Computed values

BaPd2Zn2 [Fddd, no. 70] by r2SCAN → mean atomic volume 22.4 Å^3/atom
ThP2S6 [P42/m, no. 84] by r2SCAN → mean atomic volume 27.2 Å^3/atom
TiMo7(P2O7)8 [P-1] by r2SCAN+U → mean atomic volume 12.9 Å^3/atom
CeAuGa3 [I4mm] by r2SCAN+rVV10 → mean atomic volume 19.9 Å^3/atom
HfPd [Pm-3m] by LDA → mean atomic volume 17.2 Å^3/atom
InNb2O6 [C2/m, no. 12] by r2SCAN → mean atomic volume 13.5 Å^3/atom
K2MgTe2 [Ibam, no. 72] by r2SCAN → mean atomic volume 37.9 Å^3/atom
LiPt7 [Fm-3m, no. 225] by r2SCAN → mean atomic volume 14.8 Å^3/atom [experiment: volume = 14.41 Å³/atom (diffraction)]
Sc2Ta3Ge4 [Pnma, no. 62] by r2SCAN → mean atomic volume 17.4 Å^3/atom
AgBi5S8 [F-43m, no. 216] by r2SCAN+rVV10 → mean atomic volume 27.6 Å^3/atom
SrSe2O5 (strontium diselenite) [P-1, no. 2] by r2SCAN → mean atomic volume 16.1 Å^3/atom
SrCrO4 [P21/c] by r2SCAN → mean atomic volume 14.3 Å^3/atom [experiment: volume = 14.26 Å³/atom (diffraction)]
NiPt(CN)6 (nickel hexacyanoplatinate) [Fm-3m, no. 225] by r2SCAN → mean atomic volume 20.1 Å^3/atom
Dy2Rh12As7 [P-3, no. 147] by r2SCAN → mean atomic volume 15.7 Å^3/atom
Hf12TiN7F [P1, no. 1], treated as non-magnetic by r2SCAN → mean atomic volume 14.3 Å^3/atom
Y7Al24TiO48 [C2, no. 5] by r2SCAN → mean atomic volume 10.6 Å^3/atom